Computed values

compound  space group  case  measured  functional  result
GaAlAs$_{2}$  Cm  Se$_{As}$ center (site 1 of 4), (100) biaxial strain ε = -0.8% ({0001} in hexagonal indices), 12.5% Se substitution  -  GGA-PBEsol  lattice constant a 14.99 Å; lattice constant b 3.983 Å; lattice constant c 6.884 Å; mean distance from the doped site to its 4 nearest neighbours 2.539 Å; change in volume per atom 0.712 %
SiCO$_{4}$  C222$_{1}$  B$_{C}$ center, 1 of 4 replaced  -  GGA-PBEsol  lattice constant a 6.370 Å; lattice constant b 6.372 Å; lattice constant c 6.231 Å; mean distance from the doped site to its 4 nearest neighbours 1.454 Å; change in volume per atom 3.351 %
Ru$_{2}$GeSi  P4/mmm  -  -  GGA-PBEsol  lattice constant a 2.950 Å; lattice constant c 5.934 Å
zinc-blende GaP  F-43m  Pb substituting for Ga, 1 in 16  -  GGA-PBE  lattice constant a 5.559 Å; mean distance from the doped site to its 4 nearest neighbours 2.683 Å; change in volume per atom 2.970 %
fluorite calcium difluoride  -  Si$_{Ca}$ center, 1 of 8 replaced  -  GGA-PBE  lattice constant a 5.552 Å; mean distance from the doped site to its 8 nearest neighbours 2.469 Å; change in volume per atom 2.336 %
LiPd2Sn  Fm-3m  -  a = 6.26 Å (cubic, X-ray diffraction)  GGA-PBE  lattice constant a 6.351 Å
orthorhombic tin(II) selenide  Pnma  -  a = 11.518, b = 4.162, c = 4.444 Å (orthorhombic Pnma layered, 295 K, Pnma setting, X-ray diffraction, on the paper's own axes), density 6.18 g/cm³ (orthorhombic)  rev-vdW-DF2  lattice constant a 11.71 Å; lattice constant b 4.208 Å; lattice constant c 4.439 Å; density 6.000 g/cm³; mean distance to the nearest neighbour 2.777 Å; mean spacing of the layers 5.857 Å
Cu2O  P42/nnm  F substituting for O, under +0.8% of biaxial strain in the (001) plane, 1 in 8  -  GGA-PBEsol  lattice constant a 4.283 Å; lattice constant c 4.253 Å; mean distance from the doped site to its 4 nearest neighbours 1.995 Å; change in volume per atom 2.679 %
molybdenum  -  -  a = 3.147 Å (body-centred cubic)  GGA-PBE  lattice constant a 3.160 Å
platinum  -  -  a = 3.924 Å (cubic)  GGA-PBE  lattice constant a 3.967 Å
CrMnAlSb  P2$_{1}$  -  -  GGA-PBE  lattice constant a 4.958 Å; lattice constant b 4.964 Å; lattice constant c 4.975 Å; density 6.936 g/cm³; mean distance to the nearest neighbour 2.530 Å; β of the conventional cell 91.13 °
ThCo$_{2}$As$_{2}$  -  (100) film, thickness ≈ 8 Å, indices referred to the ordered cell  -  GGA-PBEsol  lattice constant a 4.134 Å; lattice constant b 9.240 Å; mean distance to the nearest neighbour 2.414 Å; height between the outermost atoms 6.807 Å
CdZnSeTe  P3m1  As$_{Te}$ center (site 3 of 3), 1 of 9 replaced  -  GGA-PBE  lattice constant a 4.322 Å; lattice constant c 21.67 Å; mean distance from the doped site to its 4 nearest neighbours 2.483 Å; change in volume per atom -1.596 %
CrS2  I-42d  -  -  GGA-PBE  lattice constant a 5.491 Å; lattice constant c 9.748 Å; density 2.624 g/cm³; mean distance to the nearest neighbour 2.180 Å; shortest distance between two atoms 2.180 Å
SrCd$_{2}$As$_{2}$  P-3m1  La$_{Sr}$ center, 1 of 6 replaced  -  r²SCAN  lattice constant a 4.517 Å; lattice constant c 7.349 Å; mean distance from the doped site to its 6 nearest neighbours 3.138 Å; change in volume per atom 0.105 %
Ga5AlN6  R3  Ge substituting for Ga (site 3 of 3), 1 in 10  -  GGA-PBE  lattice constant a 5.571 Å; lattice constant c 15.76 Å; mean distance from the doped site to its 4 nearest neighbours 1.937 Å; change in volume per atom 1.697 %
Ge3C  Cm  Al substituting for Ge (site 7 of 9), 11.1% Al  -  GGA-PBE  lattice constant a 12.18 Å; lattice constant b 3.487 Å; lattice constant c 10.84 Å; mean distance from the doped site to its nearest neighbour 2.000 Å; change in volume per atom -1.835 %
tantalum(IV) sulfide  -  sheet  -  GGA-PBEsol  lattice constant a 3.295 Å; mean distance to the nearest neighbour 2.459 Å; height between the outermost atoms 3.117 Å; mean distance from S to its 3 nearest neighbours 2.459 Å
Sn$_{2}$CGe  R3m  P$_{Ge}$ center, dopant: P, 25%  -  GGA-PBE  lattice constant a 3.977 Å; lattice constant c 19.91 Å; mean distance from the doped site to its 4 nearest neighbours 2.600 Å; change in volume per atom -0.558 %
Ag$_{5}$O$_{6}$I  R-3c  Cu$_{Ag}$ center (9-fold site), 1 of 10 replaced  -  GGA-PBEsol  lattice constant a 5.804 Å; lattice constant c 33.01 Å; mean distance from the doped site to its 9 nearest neighbours 2.607 Å; change in volume per atom 0.536 %
zircon-type thorium orthogermanate  -  -  a = 7.23, c = 6.539 Å (zircon type, X-ray diffraction)  r²SCAN  lattice constant a 7.259 Å; lattice constant c 6.555 Å
In$_{5}$GaAs$_{6}$  Pm  Se$_{As}$ center (site 4 of 6), dopant: Se, 16.7%  -  GGA-PBE  lattice constant a 7.575 Å; lattice constant b 4.384 Å; lattice constant c 10.67 Å; mean distance from the doped site to its 4 nearest neighbours 2.776 Å; change in volume per atom 3.051 %
ε-gallium(II) selenide  -  As$_{Se}$ center (site 2 of 2), -0.75% biaxial strain in the (0001) plane, 1/16 doping  -  PBE+D3(BJ)  lattice constant a 3.751 Å; lattice constant c 15.61 Å; mean distance from the doped site to its 3 nearest neighbours 2.412 Å; change in volume per atom -2.036 %
In$_{3}$GaSe$_{4}$  I-42m  -  -  GGA-PBEsol  lattice constant a 7.915 Å; lattice constant c 6.524 Å; density 5.932 g/cm³; mean distance to the nearest neighbour 2.671 Å; mean distance from Ga to its 4 nearest neighbours 2.446 Å
Fe4Co3Pd  Im-3m  -  -  LDA  lattice constant a 5.648 Å
HfPtSe4  P-3m1  Sn substituting for Pt, 1 in 4  -  r2SCAN+D3(BJ)  lattice constant a 3.736 Å; lattice constant c 11.93 Å; mean distance from the doped site to its 6 nearest neighbours 2.679 Å; change in volume per atom 2.708 %
TaNbC$_{2}$  P-6m2  S$_{C}$ center (next to 3 Nb and 2 Ta), 1 of 16 replaced  -  LDA  lattice constant a 3.695 Å; lattice constant c 4.412 Å; mean distance from the doped site to its 5 nearest neighbours 2.320 Å; change in volume per atom 2.498 %
GeSiO4  P21/c  Cr substituting for Ge, 1 in 8  -  GGA-PBE  lattice constant a 5.167 Å; lattice constant b 4.365 Å; lattice constant c 5.166 Å; mean distance from the doped site to its 6 nearest neighbours 1.908 Å; change in volume per atom -0.063 %
Pb5S4Se  C2/m  -  -  r²SCAN  lattice constant a 14.10 Å; lattice constant b 4.253 Å; lattice constant c 10.42 Å; density 7.586 g/cm³; mean distance to the nearest neighbour 2.987 Å; β of the conventional cell 119.5 °
Cd$_{2}$SSe  P3m1  Au$_{Cd}$ center (next to 3 S and 1 Se), 1 of 18 replaced  -  GGA-PBE  lattice constant a 4.277 Å; lattice constant c 6.999 Å; mean distance from the doped site to its 4 nearest neighbours 2.556 Å; change in volume per atom -0.721 %
SiGe  R-3m  S$_{Ge}$ center, 1 of 14 replaced  -  GGA-PBEsol  lattice constant a 3.886 Å; lattice constant c 19.50 Å; mean distance from the doped site to its 4 nearest neighbours 2.470 Å; change in volume per atom -0.068 %
Sc$_{5}$InN$_{6}$  P-3m1  -  -  r²SCAN  lattice constant a 3.214 Å; lattice constant c 15.65 Å